Formula  Symmetry  System  Functional  Remark  Result  expt.
Ru3Ir2Co  P-3m1  +1.5% uniaxial strain along [0001]  PBE  -  density of states within about 0.2 eV of the Fermi level 1.066 states/eV per atom; spin polarisation near the Fermi level -9.28 %; largest spin moment on one atom 1.359 μB  -
hexagonal LaGa2  P6/mmm, #191  -0.5% biaxial strain in the (0001) plane  r²SCAN  -  density of states within about 0.2 eV of the Fermi level 0.461 states/eV per atom; mean Fermi velocity 5.231 10⁵ m/s; energy relative to the unstrained cell 0.695 meV/atom; mean in-plane stress, positive in tension -0.949 GPa  -
tetragonal ordered EuS0.5Te0.5  P4/mmm, #123  -  PBE  doubtful  density of states within about 0.2 eV of the Fermi level 0.594 states/eV per atom; spin polarisation near the Fermi level 85.27 %  -
cubic platinum  Im-3m, #229  -  PBE  -  density of states within about 0.2 eV of the Fermi level 1.020 states/eV per atom; mean Fermi velocity 6.493 10⁵ m/s; energy relative to the fcc structure 97.88 meV/atom  -
orthorhombic ordered In0.5Al0.5As0.5Sb0.5  Pmm2, #25  -  r²SCAN  -  density of states within about 0.2 eV of the Fermi level 0.369 states/eV per atom  -
trigonal VPt2Se4Te2  P-3m1, #164  -  MS2  -  density of states within about 0.2 eV of the Fermi level 0.340 states/eV per atom; spin polarisation near the Fermi level 49.71 %; largest spin moment on one atom 1.761 μB  -
tetragonal Fe2Au3  I4/mmm, #139  -  WC  -  density of states within about 0.2 eV of the Fermi level 0.750 states/eV per atom; largest spin moment on one atom 2.926 μB  -
tetragonal yttrium nickel borocarbide  I4/mmm, #139  -  PBE  -  density of states within about 0.2 eV of the Fermi level 0.477 states/eV per atom; Drude plasma energy (mean over directions) 4.532 eV; Drude plasma energy (in the basal plane) 4.741 eV; Drude plasma energy (along c) 4.081 eV; resistivity times mean free path, ρλ (mean over directions) 10.12 10⁻¹⁶ Ω m²; resistivity times mean free path, ρλ (in the basal plane) 9.273 10⁻¹⁶ Ω m²  plasma energy 4.25 eV (by reflectance and electron energy loss), plasma energy 4.25 eV (reflectance and EELS)